Calculated properties

Calculations on SrSbBiO6 in P312 with SevenNet-0 (machine-learned potential) yield a lowest zone-center optical phonon frequency (negative if imaginary) of 97.41 1/cm.
With rSCAN, we obtain for AlB2As3 in P3m1 an atomic volume of 16.6 Å^3/atom.
Calculations on intermetallic Ta2Ru3 in Fmmm with r²SCAN yield a unit-cell parameter a of 4.474 angstrom, a cell parameter along the b axis of 4.475 angstrom, a unit cell dimension c of 15.60 angstrom, a ρ of 14.14 g/cm³, an average nearest-neighbor distance ⟨dNN⟩ of 2.624 angstrom and a Ta–neighbour distance averaged over the 8 closest atoms of 2.682 angstrom.
In the lab, CdGeP2 (I-42d) shows a volume of 22.15 Å³/atom (diffraction). With PBEsol, we obtain for chalcopyrite CdGeP2 in I-42d an atomic volume of 22.1 Å^3/atom.
When unstrained TaSe2 (P63/mmc) is measured, the volume is 21.75 Å³/atom (diffraction). With rVV10, we obtain for tantalum(IV) selenide in R-3m ((0001) in-plane biaxial strain of +3%) an atomic volume of 24.2 Å^3/atom.
Calculations on ordered InP0.4As0.2Sb0.4 in I-4m2 with GAM yield a B0 of 40 GPa.
Calculations on In2AlNAs2 in P3m1 with PET-OMAD-S (machine-learned potential) yield a lowest zone-center optical phonon frequency (negative if imaginary) of 46.54 1/cm.
With r2SCAN+D3(BJ), we obtain for ordered TlGaSe1.5Te0.5 in R3m a lowest zone-center optical phonon frequency (negative if imaginary) of 16.66 1/cm.
Calculations on La2Ge2Se in R-3m with r²SCAN yield an atomic volume of 26.1 Å^3/atom.
Calculations on intermetallic Mg2Sc3Cu in P4/mmm with MS-PBEl yield a theoretical band gap of 0.00 eV.
Calculations on TaSiAs in P4/nmm with PBEsol yield a density of states N(E) averaged over approximately EF ± 0.2 eV of 0.237 states/eV per atom.
With PET-OMAD-S (machine-learned potential), we obtain for ordered ZnS0.75Se0.25 in R3m an orientation-averaged phonon thermal conductivity at 300 K of 18.04 W/(m·K), an in-plane (⊥ c) lattice thermal conductivity at 300 K of 19.90 W/(m·K), a c-axis lattice thermal conductivity at 300 K of 14.30 W/(m·K) and an isotropic average of the lattice thermal conductivity tensor at 300 K in the absence of isotopic disorder of 19.02 W/(m·K).
With AM05, we obtain for intermetallic Nb4Au in Fmmm a density of states N(E) averaged over approximately EF ± 0.4 eV of 0.942 states/eV per atom.
With r²SCAN, we obtain for BeMgZn2S4 (beryllium magnesium zinc sulfide) in P-42m an average high-frequency dielectric constant of 4.879, a polarization-averaged long-wavelength refractive index of 2.209 and a linear birefringence (e-ray index minus o-ray index) of 0.000.
With r²SCAN, we obtain for BaMgAu2 in R-3m a formation energy from the elements of -0.71 eV/atom.
With PET-MAD-S 1.6 (machine-learned potential), we obtain for MgPbSeS in I41md an atomic volume of 24.1 Å^3/atom.